## YNbO4 (C2/m)
PET-OMat-S+D3(BJ) (machine-learned potential) results
volume per atom: 15.5 Å3/atom
measured: YNbO4 (C2/c): volume = 12.22 Å³/atom (diffraction)

## Cd3MgO4 (I4/mmm)
MACE-MPA-0 (machine-learned potential) results
volume per atom: 12.7 Å3/atom

## CuCr5 (P2/m)
r2SCAN+rVV10 results
volume per atom: 11.3 Å3/atom

## GaAl3In2As4Sb2 (Cm)
PBEsol results
volume per atom: 26.5 Å3/atom

## CsBrF2 (C2/m)
PBEsol+D3 results
volume per atom: 29.6 Å3/atom

## Ge3SnO8 (Pmmm)
r2SCAN results
volume per atom: 10.0 Å3/atom

## NiRh2MgC (P4/mmm)
HSE06 results
volume per atom: 12.2 Å3/atom

## PtK2S2 (Immm)
r2SCAN results
volume per atom: 24.2 Å3/atom
measured: volume = 23.82 Å³/atom (diffraction)

## GaNi2Mg (P4/mmm)
PET-OMat-S (machine-learned potential) results
volume per atom: 12.9 Å3/atom

## MgZn5O6 (P-3m1), +1% uniaxial strain along [0001]
r2SCAN+D4 results
volume per atom: 9.6 Å3/atom

## Al4CuPtSc2 (Amm2)
PBEsol results
volume per atom: 16.5 Å3/atom

## SnZnAg2Te4 (I-4)
HSEsol results
volume per atom: 31.1 Å3/atom

## GaZrSc2 (P4/mmm)
optB86b-vdW results
volume per atom: 20.8 Å3/atom

## Co2B (I4/mcm)
LDA results
volume per atom: 8.1 Å3/atom
measured: volume = 8.85 Å³/atom (diffraction)

## C2BrNO (P-1)
LDA results
volume per atom: 16.8 Å3/atom

## LaCaNaF6 (P3), (0001) biaxial strain, ε = -3%
r2SCAN results
volume per atom: 12.8 Å3/atom